DFT-PBEsol predicts that chalcopyrite AgAlS2 [I-42d] has a mean atomic volume of 20.7 Å^3/atom. Measurements on it find a volume of 20.80 Å³/atom (diffraction).
SevenNet-0 (machine-learned potential) gives cubic LaScO3 a mean atomic volume of 13.6 Å^3/atom. In the lab, LaScO3 (Pnma) shows a volume of 13.31 Å³/atom (diffraction).
DFT-PBEsol predicts that anatase-type ZrO2 has a mean atomic volume of 14.2 Å^3/atom. In the lab, ZrO2 (P21/c) shows a volume of 11.88 Å³/atom (diffraction).
DFT-PBEsol gives Th2SiGeTe2 [P4/mmm, no. 123] ((1+1) SL) a mean atomic volume of 25.9 Å^3/atom.
DFT-PBEsol predicts that YAlO3 [R-3c] has a mean atomic volume of 10.0 Å^3/atom. When YAlO3 (P63/mmc) is measured, the volume is 12.34 Å³/atom (diffraction).
DFT (LDA) gives B4AsPSb2 [R3m, no. 160] ((1+1) SL) a mean atomic volume of 15.0 Å^3/atom.
PET-MAD-S 1.6 (machine-learned potential) predicts that MoWB4 [P-6m2, no. 187] ((2+2) SL) has a mean atomic volume of 9.1 Å^3/atom.
DFT-r2SCAN predicts that vacancy-ordered double perovskite Cs2SnBr6 has a mean atomic volume of 36.8 Å^3/atom.
DFT-PBEsol predicts that AgGaSeS [I212121, no. 24] ((1+1) SL) has a mean atomic volume of 22.7 Å^3/atom.
DFT-PBE predicts that Pb2SeS [P4/nmm] (2 + 2 superlattice) has a mean atomic volume of 28.6 Å^3/atom.
DFT-PBE gives SnPbSi2CGe3 [Pmm2, no. 25] ((1+1) SL) a mean atomic volume of 23.4 Å^3/atom.
MACE-MPA-0 (machine-learned potential) gives rhombohedral AlLaO3 [R-3c] a mean atomic volume of 11.2 Å^3/atom. Experiment gives it a volume of 10.85 Å³/atom (diffraction).
MACE-MPA-0+D3(BJ) (machine-learned potential) gives CaCl2-type CaBr2 [Pnnm] a mean atomic volume of 31.8 Å^3/atom. In experiments on CaBr2 (Pnnm), the volume is 32.74 Å³/atom (diffraction).
DFT-r2SCAN predicts that LaThZn4 [Pmmm, no. 47] ((1+1) SL) has a mean atomic volume of 22.0 Å^3/atom.
DFT-PBE predicts that SrNaIn2 [Fm-3m, no. 225] has a mean atomic volume of 30.6 Å^3/atom.
PET-MAD-S 1.6 (machine-learned potential) gives Zr2CN [P-6m2] a mean atomic volume of 12.6 Å^3/atom.
MACE-MPA-0 (machine-learned potential) gives TaVCo6 [Cmmm] (1 + 1 superlattice) a mean atomic volume of 11.8 Å^3/atom.
PET-OMat-S (machine-learned potential) predicts that Zn4SeSTe2 [P3m1, no. 156] ((1+1) SL) has a mean atomic volume of 25.7 Å^3/atom.
DFT-PBEsol gives NaNbO3 [Amm2, no. 38] a mean atomic volume of 12.3 Å^3/atom. Measurements on NaNbO3 (Pbcm) find a volume of 11.88 Å³/atom (diffraction).
DFT-r2SCAN gives Al2Ga2SbAs3 [R3m] a mean atomic volume of 24.4 Å^3/atom.
DFT-PBEsol predicts that Re6GaIr [P4/nmm, no. 129] ((2+2) SL) has a mean atomic volume of 14.5 Å^3/atom.
DFT-PBEsol predicts that FeCo2Ni [P4/mmm, no. 123] has a mean atomic volume of 10.6 Å^3/atom.
PET-OMat-S (machine-learned potential) predicts that CoPt [P4/nmm, no. 129] ((4+4) SL) has a mean atomic volume of 13.4 Å^3/atom. When CoPt (P4/mmm) is measured, the volume is 13.34 Å³/atom (diffraction).
MACE-MPA-0+D3(BJ) (machine-learned potential) predicts that KLaSn2O6 [P4/mmm] has a mean atomic volume of 13.6 Å^3/atom.